First-principles data

GW (G0W0 from PBE) predicts that ruthenium diselenide (RuSe2) [Pnnm] has a calculated lowest direct bandgap of 1.045 eV. PBEsol gives NbFeN2 [P-4m2] (remark: doubtful) a mass per unit volume of 6.644 g/cm3, an average nearest-neighbour interatomic distance of 1.894 Å, a lattice parameter a of 3.227 Å, a unit cell dimension c of 4.244 Å and a Nb-site bond length averaged over the 4 nearest neighbours of 2.016 Å. PBE predicts that YScSb4 [Amm2] has an average volume per atom of 26.1 Å3/atom. PBEsol gives CoF2 [P42/mnm] an average volume per atom of 11.3 Å3/atom. In the lab, it shows a volume of 11.69 Å³/atom (diffraction). LDA gives rock-salt indium nitride [Fm-3m] an energy relative to wurtzite of 171.0 meV per atom. PW91 predicts that GeHf2O6 [C222] (-1% biaxial strain in the (100) plane) (remark: doubtful) has a m_h* (harmonic average over directions) of 2.774 m_e. PBEsol gives Fe3Co3Ni2 [Pmmm] (at 2 GPa) an average volume per atom of 10.6 Å3/atom. PBEsol predicts that a sheet of C (+1.2% biaxial strain in its plane) (remark: doubtful) has an E_vac − E_F of 4.41 eV. PBEsol gives Cs2HfS3 [P2_1/m] (-2.25% uniaxial strain along [001]) an elastic strain energy of 2.051 meV per atom and an applied uniaxial stress (σ > 0 for tension) of -0.974 GPa. PBEsol gives Hf2ZrTiSe8 [P-42m] a frequency of the lowest Γ-point optical mode (negative values denote imaginary frequencies) of -40.81 1/cm. PBE predicts that Si7C [P3m1] (-1.6% uniaxial strain along [11-20]) has a lattice parameter a of 3.678 Å, a unit cell dimension c of 12.24 Å, a mass per unit volume of 2.443 g/cm3, an average nearest-neighbour interatomic distance of 2.182 Å, a minimum first-shell coordination distance d_min of C of 1.918 Å and a maximum first-shell C–neighbour separation r_max of 1.918 Å. MACE-MPA-0 (machine-learned potential) predicts that KBiZr2O6 [P4/mmm] has an average volume per atom of 14.6 Å3/atom. PBE gives CoNiSi4 [P4/nmm] a lattice parameter a of 3.798 Å, a unit cell dimension c of 10.83 Å, a mass per unit volume of 4.889 g/cm3 and an average nearest-neighbour interatomic distance of 2.313 Å. PBEsol gives orthorhombic calcium chloride [Pnnm] an average volume per atom of 27.3 Å3/atom. Experimentally, it has a volume of 28.09 Å³/atom (diffraction). PBE+D3(BJ) gives NbWSn2S8 [Cm] (+3% uniaxial strain along [100]) a maximum first-shell W–neighbour separation r_max of 2.438 Å and an average Poisson strain of -0.570 %. r2SCAN gives A15 trivanadium silicide [Pm-3n] (+1% biaxial strain in the (001) plane) a density of electronic states g(E) within roughly 0.2 eV on either side of the Fermi level of 1.358 states/eV per atom. PBEsol predicts that SrSc2TiO6 [R32] (remark: doubtful) has a m_h* (harmonic average over directions) of 1.554 m_e. PBE gives CuO [P42/mmc] (+4.5% shear strain between [110] and [001]) an average nearest-neighbour interatomic distance of 1.952 Å, a minimum first-shell coordination distance d_min of Cu of 1.952 Å and a maximum first-shell Cu–neighbour separation r_max of 1.965 Å. PET-OMat-S+D3(BJ) (machine-learned potential) predicts that a 2D sheet of SnSiSSe3 (remark: without LO-TO splitting) has a highest phonon wavenumber at q = 0 (without LO–TO splitting) of 418 1/cm. PET-OMat-S (machine-learned potential) gives In2BN3 [P3m1] an E_form of 0.21 eV atom⁻¹. r2SCAN gives GaAlAs2 [Pmn21] (remark: doubtful: the result may have an error that comes from the set-up or the analysis) a CBM effective mass of 0.15 m_e. PET-MAD-S 1.6+D3(BJ) (machine-learned potential) gives zircon-type yttrium arsenate [I4_1/amd] (+1.6% uniaxial strain along [100]) an elastic strain energy of 2.224 meV per atom and an applied uniaxial stress (σ > 0 for tension) of 3.339 GPa. LDA gives InGa5P3As3 [Cm] (-0.75% biaxial strain in the (001) plane) a CBM effective mass of 0.08 m_e. SCAN predicts that Li8VO6 [R-3] (-2% biaxial strain in the (0001) plane) has a total magnetic moment per atom of 0.07 μ_B/atom.